Computed values

We ran MEAM (force field) on Mn2Fe3Ni7 (Fmmm) (+1% biaxial strain in the (001) plane) and found that its volume per atom is 11.6 Å^3/atom.
We ran r²SCAN on tetragonal Ni2V2N (P4/mmm) and found that its volume per atom is 10.9 Å^3/atom.
We ran PBEsol on cubic MgCdSc4O8 (F-43m) and found that its volume per atom is 12.4 Å^3/atom.
When rhombohedral Bi2CrFeO6 (R3) is calculated with PBEsol (remark: not the ground state), the volume per atom is 11.9 Å^3/atom.
We ran PET-OMat-S+D3(BJ) (machine-learned potential) on tetragonal SeI2 (P4_2/mnm) and found that its volume per atom is 40.9 Å^3/atom.
When orthorhombic LiGaVS4 (Imma) (+1% isotropic strain within the (100) plane) is calculated with SevenNet-l3i5 (machine-learned potential), the volume per atom is 18.9 Å^3/atom.
When Be4I5Br3 (P1) (-1.5% biaxial strain in the (001) plane) is calculated with PBE+D3(BJ), the volume per atom is 30.5 Å^3/atom.
Experiment gives KCuO (I-4m2) a volume of 19.82 Å³/atom (diffraction). We ran MACE-MPA-0 (machine-learned potential) on cubic KCuO (F-43m) and found that its volume per atom is 17.3 Å^3/atom.
When h-ZrRuP is calculated with PBEsol, the volume per atom is 14.9 Å^3/atom.
When Mg2GeSiO6 (R3) is calculated with PBE, the volume per atom is 9.5 Å^3/atom.
When tetragonal Fe2PtNi (P4/mmm) is calculated with EAM (force field), the volume per atom is 11.7 Å^3/atom.
When triclinic TaNbO5 (P1) (P1 site ordering, fraction of unlike pairs = 67%) is calculated with optB88-vdW (remark: doubtful: the cells may differ in a second way, such as a distortion that only some of them made, so their differences needn't come from the stated change), the volume per atom is 14.1 Å^3/atom.
We ran CHGNet 0.3.0 (machine-learned potential) on orthorhombic ordered Ta0.8Nb0.2N (Amm2) (-2% isotropic strain within the (001) plane) and found that its volume per atom is 10.9 Å^3/atom.
We ran rigid-ion Morse (force field) on orthorhombic MgZr2O5 (Cmcm) and found that its volume per atom is 13.8 Å^3/atom.
When Sn3GeSi2 (P3m1) (-1% biaxial strain in the (10-10) plane) is calculated with PBE, the volume per atom is 28.1 Å^3/atom.
When orthorhombic ordered Zr0.25Ti0.75O2 (C222) (+1.6% isotropic strain within the (010) plane) is calculated with GFN1-xTB (tight binding), the volume per atom is 10.9 Å^3/atom.
We ran PBE+U on orthorhombic La2TiMnO7 (Cmc2_1) and found that its volume per atom is 12.6 Å^3/atom.
We ran PBE+D3(BJ) on tetragonal Cd2Au (I4/mcm) and found that its volume per atom is 20.7 Å^3/atom.
We ran PBE on rhombohedral ScBi2GaO6 (R3) and found that its volume per atom is 13.4 Å^3/atom.
When rhombohedral PbCdTe2 (R-3m) (-0.75% isotropic strain within the (0001) plane) is calculated with LDA, the volume per atom is 29.4 Å^3/atom.
When Y3AlN4 (P3m1) is calculated with PBEsol, the volume per atom is 15.9 Å^3/atom.
When orthorhombic ordered Mo0.5W0.5N (Pmm2) is calculated with PBE, the volume per atom is 10.3 Å^3/atom.
Experiment gives C (Fd-3m) a volume of 5.67 Å³/atom (diffraction). We ran optB88-vdW on rhombohedral C (R-3m) (initial space group R-3m, form 2) and found that its volume per atom is 9.0 Å^3/atom.
When orthorhombic NbTiSiGe (Pmmm) (pressure: 2.5 GPa) is calculated with PBEsol, the volume per atom is 15.3 Å^3/atom.
We ran PET-OMat-S (machine-learned potential) on cubic Fe7Co (Im-3m) (-2.4% isotropic strain within the (001) plane) and found that its volume per atom is 11.2 Å^3/atom.
Measurements on InN (P63mc) find a volume of 15.39 Å³/atom (diffraction). When InN is calculated with r2SCAN+D4, the volume per atom is 15.5 Å^3/atom.
We ran PET-MAD-S 1.6 (machine-learned potential) on rhombohedral ordered Si0.5Ge0.25Sn0.25 (R3m) (+1.6% [1-100] uniaxial strain) and found that its volume per atom is 24.6 Å^3/atom.
When orthorhombic CuSbSe2 (Pmn2_1) is calculated with PBE+D3(BJ), the volume per atom is 21.1 Å^3/atom.
Experimentally, CuSe (P63/mmc) has a volume of 19.31 Å³/atom (diffraction). When tetragonal CuSe (P4/nmm) is calculated with LDA, the volume per atom is 17.3 Å^3/atom.
Measurements on unstrained HfPtSi (Pnma) find a volume of 15.91 Å³/atom (diffraction). We ran PET-MAD-S 1.6 (machine-learned potential) on cubic HfPtSi (F-43m) (-1% isotropic strain within the (110) plane) and found that its volume per atom is 18.4 Å^3/atom.
We ran PBEsol on orthorhombic ordered Hf0.8Ti0.2C (Immm) (+0.8% isotropic strain within the (100) plane) and found that its volume per atom is 12.0 Å^3/atom.
When tetragonal ordered Sc0.5Al0.5N (P4/mmm) (+3% isotropic strain within the (100) plane) is calculated with PET-MAD-S 1.6+D3(BJ) (machine-learned potential), the volume per atom is 10.3 Å^3/atom.